Calculated properties

Compound, Space group, expt., Functional, Mn spin moment [Bohr magnetons]
barium manganese arsenide (BaMn2As2), I4/mmm, "ordered moment = 3.88 μB (tetragonal ThCr2Si2-type, for Mn, 10 K, neutron powder diffraction)", RPBE, 3.59